Computed values

Compound  Symmetry  Case  Method  Volume [Å³/atom]  measured
BSCl  P2_1/m  -  r2SCAN+D3(BJ)  18.8  -
Cd5S3Te2  I-4m2  -  PBEsol  28.2  -
BaCa2Y  P4/mmm  -  PBEsol  41.0  -
SnGeTiO6  P312  -  revPBE0  10.5  -
MnRh2Al3  P4/mmm  -  LDA  12.5  -
B2 ScPt  Pm-3m  -  PBEsol  17.3  volume 17.48 Å³/atom (diffraction)
ordered Sn0.2Si0.2Ge0.6  C2/m  -  HSEsol  23.8  -
ZnAlBO4  I-4  -  HSE06  10.2  -
MgGa4O7  C2/c  at 6 GPa  GFN1-xTB (tight binding)  12.2  -
MgHfSiO5  Cc  -  PBEsol  12.2  -
CuSbS  C2/m  at 3 GPa  r2SCAN  20.3  -
ordered CuAlSe1.5S0.5  C2  -  SevenNet-0 (machine-learned potential)  21.3  -
PbBiO2F  P2_1/m  under uniaxial strain of -1.5% in the [001] direction  SevenNet-l3i5 (machine-learned potential)  18.9  -
Au2SiSe3  Cc  -  AM05  23.8  -
Pt3Al  Pm-3m  -  vdW-DF2  16.6  -
Mg3NSb  Pm-3m  -0.8% biaxial strain in the (001) plane  LAK  16.3  -
PbSnO3  R-3  external pressure of 6 GPa  PET-OMAD-S (machine-learned potential)  14.6  PbSnO3 (Fd-3m) at ambient pressure: volume 15.39 Å³/atom (diffraction)
WSCl4  P-1  external pressure of 2 GPa  HSE06+D3(BJ)  22.5  WSCl4 (P-1) at ambient pressure: volume 26.27 Å³/atom (diffraction)
Rb4AuI3  Cmmm  -  r2SCAN  48.7  -
Au2ZrCl6  P-3m1  -  r2SCAN  35.4  -
Ba3GaO  Pm-3m  -  PBEsol  30.6  -
ordered Sn0.25Ge0.125Si0.625  P-42m  -  SevenNet-0 (machine-learned potential)  23.8  -
Ru3TiAl2  P-3m1  -  SCAN  13.5  -
ordered Cd0.2Hg0.8S0.2Se0.8  Imm2  -  PBEsol  28.0  -